Computed values

LiLaSn$_2$O$_6$ in R3, no. 146 was studied in SevenNet-0+D3(BJ) (machine-learned potential), where its atomic volume equals 12.7 Å^3/atom.
BaLaAgS$_3$ in Cmcm, no. 63 (-1.5% uniaxial strain along [001]) was studied in DFT-PBEsol, where its atomic volume equals 24.9 Å^3/atom.
Within DFT-PBEsol, Ir$_5$LiAl$_4$ in P4/mmm, no. 123 is found to have an atomic volume of 13.0 Å^3/atom.
Al$_4$BNP$_4$ in R3m, no. 160 was studied in DFT-HSE06, where its atomic volume equals 16.5 Å^3/atom.
Within BEEF-vdW, Sc$_4$Al$_3$N$_7$ in R3m, no. 160 is found to have an atomic volume of 10.2 Å^3/atom.
Within DFT-r2SCAN, Hf$_2$AgCu in P4/mmm, no. 123 is found to have an atomic volume of 17.9 Å^3/atom.
TiAg in P-3m1 (4 + 4 superlattice) was studied in DFT-r2SCAN, where its atomic volume equals 17.3 Å^3/atom. Experiment gives TiAg (P4/mmm) a volume of 17.17 Å³/atom (diffraction).
NaGaGeO4 in I-4 was studied in MS0, where its atomic volume equals 14.2 Å^3/atom.
Within DFT-PBEsol, YHf$_2$N$_3$ in P-3m1, no. 164 is found to have an atomic volume of 12.2 Å^3/atom.
Cd$_4$Cu in I4/mmm, no. 139 was studied in BEEF-vdW, where its atomic volume equals 21.2 Å^3/atom.
Sr2FeCuO6 in R-3 was studied in DFT-HSE06 (remark: doubtful), where its atomic volume equals 11.1 Å^3/atom.
Within HSEsol, BaAgO2 in P4/mmm is found to have an atomic volume of 16.1 Å^3/atom.
Within r2SCAN+SOC, Ti$_2$Ge in I4/mmm, no. 139 is found to have an atomic volume of 15.9 Å^3/atom.
Within DFT-PBEsol, CsGeSbI6 in P312 (at 4 GPa) is found to have an atomic volume of 38.1 Å^3/atom.
Within DFT-PBEsol, AlP in P42/mnm is found to have an atomic volume of 21.4 Å^3/atom.
In$_3$GaAl$_2$N$_6$ in P3m1, no. 156 was studied in AM05, where its atomic volume equals 13.1 Å^3/atom.
ZrGeO$_4$ in I4$_1$/amd, no. 141 was studied in DFT-r2SCAN, where its atomic volume equals 11.8 Å^3/atom. Experimentally, ZrGeO4 (I41/a) has a volume of 10.41 Å³/atom (diffraction).
Within DFT-HSE06, W$_3$Rh$_5$ in Amm2, no. 38 is found to have an atomic volume of 14.2 Å^3/atom.
TaPt8 in I4/mmm was studied in PET-OMat-S (machine-learned potential), where its atomic volume equals 15.7 Å^3/atom.
Within DFT-HSE06, Ba$_3$SrGa$_4$Si$_4$ in P-6m2, no. 187 is found to have an atomic volume of 26.1 Å^3/atom.
Within DFT (LDA), Au$_2$Cu$_2$SnSb in R3m, no. 160 is found to have an atomic volume of 19.3 Å^3/atom.
TaVCN in P63mc was studied in DFT-PBEsol, where its atomic volume equals 9.9 Å^3/atom.
HfZrCo2Zn in Imm2 (+0.75% uniaxial strain along [010]) was studied in DFT-PBEsol, where its atomic volume equals 15.2 Å^3/atom.
Cu6TaVSe8 in P-4m2 was studied in LDA+U, where its atomic volume equals 20.8 Å^3/atom.